Computed values

r2SCAN+rVV10 gives Bi1 Cl6 Tb1 [Amm2] a shear modulus of 17 GPa and a Young's modulus E of 43 GPa.

DFT-r2SCAN gives Cd1 Hg2 S4 Zn1 [I-42m] a mass per unit volume of 6.11 g/cm^3, an energy above the convex hull of competing phases of 25 meV atom⁻¹ and a cohesion energy of 2.44 eV/atom.

DFT-r2SCAN predicts that Ge7 Y3 [Cmmm] has a compression modulus of 79 GPa.

DFT-r2SCAN predicts that YbSi2 [P6/mmm] has a mass per unit volume of 6.95 g/cm^3, an energy above the convex hull of competing phases of 28 meV atom⁻¹ and a cohesion energy of 4.32 eV/atom. Experimentally, it has a density of 7.54 g/cm³ (hexagonal).

DFT-r2SCAN gives Ba3BiN [P63/mmc] a net magnetization of 0.00 μB per atom.

the study of adsorption in HSE06 (starting from r2SCAN's structures) predicts that the (112) surface of Ge3 La2 Li1 Ni4 [P-4m2] has a CO adsorption energy (HSE06) of -1.707 eV.

DFT-HSE06 predicts that Ge2 O7 Sr3 [I4/mmm] has a formation energy from the elements of -2.40 eV/atom.

DFT-r2SCAN gives the (10-12) surface of N2 Pt1 Ti3 [P63/mmc] a work function Φ of 3.44 eV.

DFT-PBEsol predicts that Hf3 In1 N2 [P63/mmc] has a calculated E_gap of 0.00 eV.

DFT-r2SCAN gives the (102) surface of As1 Ca1 Co1 H1 [P4/nmm] a work function Φ of 3.57 eV.

r2SCAN+rVV10 gives LiNbO3-type MgTiO3 [R3c] a formation energy from the elements of -3.27 eV/atom. Experiment gives MgTiO3 (R-3) a formation enthalpy of -1570 kJ/mol (298 K, Kubaschewski's thermochemical tables).

r2SCAN+rVV10 predicts that zinc-blende GaP [F-43m] has a DOS effective mass of electrons mde of 1.32 m0, a DOS effective mass md* for holes of 1.38 m0, a minimum energy separation to the next conduction band for states near the CBM of 0.21 eV, an effective electron mass mn* in the direction of lowest mass of 0.34 m0, a maximum directional electron effective mass of 0.34 m0 and an abs(Ec↑ − Ec↓) of 0.00 eV. In experiments on GaP (F-43m), the electron mass is 0.25 m_e (n-type, cyclotron mass, B along [100], pulsed-field cyclotron resonance).

DFT-r2SCAN predicts that spinel MgSc2Te4 has a r2SCAN electronic dielectric constant of 8.34.

DFT-r2SCAN gives the (11-23) surface of Ca3 Co1 Mn1 O6 [R-3c] (remark: may be polar) a surface energy σ of 1.39 J/m2.

DFT-HSE06 predicts that Mg6 O8 Ti1 [Fm-3m] has a calculated E_gap of 5.47 eV.

DFT-HSE06 gives O4 Si1 Zr1 [F-43m] a calculated E_gap of 6.38 eV. In experiments on O4 Si1 Zr1 (body-centred tetragonal, I41/amd), the band gap is 6.5 eV (approximate experimental value).